{"compound": "Li2ZnBr4", "space_group": "P-42m", "method": "PBEsol", "ΔEf [eV/atom]": -1.37}
{"compound": "monoclinic HfO2", "system": "applied [001]–[010] shear of +2.25%", "observed": "unstrained HfO2 (monoclinic, P21/c): smallest direct gap = 5.61 eV (powder, 300 K, diffuse reflectance)", "method": "mTASK", "calculated minimum direct band gap [eV]": 5.781}
{"compound": "ThOHI", "space_group": "R-3m", "method": "MACE-MPA-0+D3(BJ) (machine-learned potential)", "frequency of the lowest Γ-point optical mode (negative values denote imaginary frequencies) [cm⁻¹]": 40.56}
{"compound": "In4GaP2Sb3", "space_group": "R3m", "method": "r²SCAN", "V/N [Å3/atom]": 30.0}
{"compound": "VCo3Ga2", "space_group": "P4/mmm", "method": "r²SCAN", "remark": "without LO-TO splitting", "maximum zone-center phonon frequency (no LO-TO splitting) [cm⁻¹]": 309}
{"compound": "Sc2SeTe2", "space_group": "R-3m", "system": "applied [1-100]–[11-20] shear of +1.5%", "method": "HSE06", "calculated minimum direct band gap [eV]": 1.699}
{"compound": "Fe2SnGe", "space_group": "P4/mmm", "method": "vdW-DF3-opt1", "remark": "doubtful", "average Fermi velocity [10⁵ m/s]": 1.823}
{"compound": "HfP2O6F2", "space_group": "P-3m1", "method": "SevenNet-l3i5+D3(BJ) (machine-learned potential)", "C44 [GPa]": 22.14, "Voigt-Reuss-Hill Poisson ratio ν_VRH": 0.191}
{"compound": "chalcopyrite MgGeP2", "system": "at 1.5 GPa", "method": "r²SCAN", "remark": "without LO-TO splitting", "maximum zone-center phonon frequency (no LO-TO splitting) [cm⁻¹]": 400}
{"compound": "Na2Li2SnO4", "space_group": "C2/m", "method": "HSE06", "CBM effective mass [m_0]": 0.41}
{"compound": "MAX-phase V2CGe", "observed": "resistivity = 36 μΩ cm (300 K)", "method": "r²SCAN", "room-temperature resistivity [μΩ·cm]": 29.4}
{"compound": "WCoIrRh", "space_group": "I-4m2", "method": "PET-OMat-S (machine-learned potential)", "C44 [GPa]": 183.4, "Voigt-Reuss-Hill Poisson ratio ν_VRH": 0.265, "longitudinal sound speed in the polycrystalline material [km s⁻¹]": 5.345, "transverse elastic wave velocity in the polycrystal [km s⁻¹]": 3.021, "Debye temperature ΘD from the average sound velocity [K]": 416.7}